crystal	space group	case	functional	remark	result	measured
Mo5Ag	C2/m	-	PBEsol	-	DOS within ~0.4 eV of EF 0.703 states/eV per atom	-
MgLa₃Al	Cmcm, #63	(001) face, 10.9 Å thick	PBEsol	-	work function 3.27 eV	-
TiWO3	C2/m	(001) surface, 13.3 Å film	r2SCAN+D3(BJ)	-	DOS within ~0.2 eV of EF 0.583 states/eV per atom	-
ordered Mg₂In₂.₅Ga₀.₅	P1̄, #2	(100) face, 10.2 Å thick	MS-PBEl	-	work function 3.72 eV	-
Sb₂SeTe₂	Pnma, #62	-	M08-SO	doubtful	calculated largest energy gap near the Fermi level 2.732 eV; calculated energy gap between occupied and unoccupied states 2.732 eV	Sb2SeTe2 (R-3m): band gap 0.34 eV (296 K, optical transmission)
V₇Co	I4/mmm, #139	(100) face, 10.3 Å thick	PBEsol	-	DOS within ~0.2 eV of EF 1.069 states/eV per atom	-
InGa₃P₂As₂	Pmm2, #25	V_P⁰ center (next to 2 Ga and 2 In), 32-atom simulation cell	r2SCAN	-	largest atomic spin magnetic moment 0.100 μ_B	-
beta-KSiH₃	-	Ge_Si center, 1 in every 8 substituted	PET-OMat-S (machine-learned potential)	-	substitution energy E_sub 0.03 eV	-
Ga3PAsSb	Cm	Bi substituting for Sb (site 2 of 2), 8.33% Bi	r2SCAN	-	a 21.12 Å; b 4.058 Å; c 6.688 Å; average nearest-neighbor distance at the 4-coordinate dopant site 2.644 Å; relative variation of the volume per atom 0.336 %	-
Li₂NiIn	F4̄3m, #216	Au_Li center (next to 4 Li and 4 Ni), 1 in every 16 substituted	SevenNet-l3i5 (machine-learned potential)	-	substitution energy E_sub -0.54 eV	-
Ru₃RhAl₄	P4/mmm, #123	-	MACE-MPA-0 (machine-learned potential)	-	lowest zone-centre optic mode frequency (negative when imaginary) 95.60 cm⁻¹	-
Zr₂S₃	C2/m, #12	(010) face, 16.1 Å thick	r2SCAN+SOC	-	DOS within ~0.2 eV of EF 0.412 states/eV per atom	-
Pd7AlGe2	I4/mmm	neutral Al-on-Ge antisite, 30-atom cell, from the pure elements	r2SCAN+D3(BJ)	-	energy of formation -0.57 eV	-
WCu₄	Pm, #6	Cu_W⁰ center (14-fold site), supercell of 30 atoms, under copper-rich conditions	HSE06	doubtful: it includes the strain energy of another functional's geometry	energy of formation 0.86 eV	-
NaHgPO₄	Cmcm, #63	As_O center (site 2 of 2), 1 in every 16 substituted	LDA	-	total magnetization of the cell 1 μ_B; largest atomic spin magnetic moment 0.849 μ_B	-
BaIrGe	P4/nmm, #129	(100) face, 10.5 Å thick	MACE-MPA-0 (machine-learned potential)	-	specific surface energy 0.61 J/m2	-
Sr₂CuGe₂	-	(010) slab, ~9 Å thick, indexed on the ordered crystal's axes	HSE06	-	calculated band-gap energy 0.00 eV	-
AgAlSe2	Fdd2	-	HSE06	-	mean atomic volume 24.8 Å³/atom	AgAlSe2 (I-42d): volume 23.83 Å³/atom (diffraction)
AgCuCdGeSe₄	I4̄, #82	Au_Cd center, 1 in every 4 substituted	r2SCAN+rVV10+SOC	doubtful: it includes the strain energy of another functional's geometry	substitution energy E_sub 1.79 eV	-
Zr₁₀Ga₆N	P3̄1m, #162	(101̄1) face, 8.7 Å thick	r2SCAN	-	avg. NN distance rNN 2.555 Å; extent of the slab's atomic coordinates along the surface normal 7.938 Å; smallest interatomic separation 2.139 Å	-
WSi	P4/nmm, #129	-	LDA	doubtful: it includes the strain energy of another functional's geometry	ΔEf -0.32 eV per atom	-
Al2PAs	Pca21	(100) surface, 13.6 Å film	sX-LDA	-	calculated Eg (direct) 1.714 eV	-
Al₅PSb₂As₂	Cm, #8	-	WC	-	effective mass of electrons 0.34 m0	-
HfVGe	P4/nmm, #129	(100) face, 11.0 Å thick	PBEsol	-	specific surface energy 2.64 J/m2	-
ScCu₂Si	Cmcm, #63	(001) face, 6.3 Å thick	BEEF-vdW	doubtful: it includes the strain energy of another functional's geometry	specific surface energy 1.64 J/m2	-
In5Al3As8	R3m	Sn substituting for Al (site 1 of 3), 1 in 9	r2SCAN+D3(BJ)-ATM	doubtful	total magnetization of the cell 0.375 μ_B; largest atomic spin magnetic moment 0.058 μ_B	-
Ti2AlN	R3m	neutral Al interstitial, 28-atom cell, from the pure elements	optB88-vdW	doubtful: it includes the strain energy of another functional's geometry	energy of formation 1.64 eV	-
Ag₃Zn₃In	P6₃/m, #176	Zn_Ag⁰ center, 28-atom supercell, referenced to the pure elements	PBEsol	-	energy of formation 0.26 eV	-
Sc2IrCo	Fm-3m	-	r2SCAN	-	ΔEf -0.78 eV per atom	-
NbW₂MoS₈	Pmm2, #25	Fe_W center (site 2 of 2), 1 in every 4 substituted	rev-vdW-DF2	-	a 3.209 Å; b 12.06 Å; c 5.559 Å; average nearest-neighbor distance at the 6-coordinate dopant site 2.344 Å; relative variation of the volume per atom -1.154 %	-
PbSnO3	R-3	Sb substituting for Sn, 1 in 8	BEEF-vdW	-	calculated largest energy gap near the Fermi level 2.934 eV; calculated energy gap between occupied and unoccupied states 0.000 eV	undoped PbSnO3 (Fd-3m): band gap 2.8 eV (powder, UV-vis diffuse reflectance)
Ga₄BP₄Sb	R3m, #160	(112̄0) face, 5.7 Å thick	LDA	-	DOS within ~0.2 eV of EF 0.131 states/eV per atom	-